First-principles data

1. monoclinic HgZnCd₄Se₅Te (Cm, No. 8): DFT-HSE06 volume 29 Å³ per atom
2. monoclinic Ru₂Mo (C2/m, No. 12): DFT-r2SCAN volume 14 Å³ per atom
3. triclinic V₂NiF₁₂ (P1̄, No. 2): rVV10 volume 12 Å³ per atom
4. melilite-type Pr₂Be₂GeO₇: DFT-PBEsol (remark: not the ground state) volume 12 Å³ per atom; vs observed: volume 11.87 Å³/atom (diffraction)
5. orthorhombic Cu₃NiCo (Imm2, No. 44): EAM (force field) volume 12 Å³ per atom
6. SbAsP6 (R3): DFT-PBEsol volume 21 Å³ per atom
7. tetragonal U₂SbN₂ (I4/mmm, No. 139): rVV10 volume 19 Å³ per atom; vs observed: volume 18.70 Å³/atom (diffraction)
8. cubic RhNaF₆ (Fm3̄m, No. 225): DFT-r2SCAN volume 18 Å³ per atom
9. orthorhombic LiKO (Cmce, No. 64): MACE-MPA-0+D3(BJ) (machine-learned potential) volume 14 Å³ per atom
10. monoclinic Al₂Ga₃N₂Sb₃ (Cm, No. 8): PET-OMat-S (machine-learned potential) volume 21 Å³ per atom
11. NiCuAl (I4mm): DFT-r2SCAN volume 12 Å³ per atom
12. monoclinic BeMnTe₂ (Cm, No. 8): MACE-MPA-0 (machine-learned potential) (remark: not the ground state) volume 28 Å³ per atom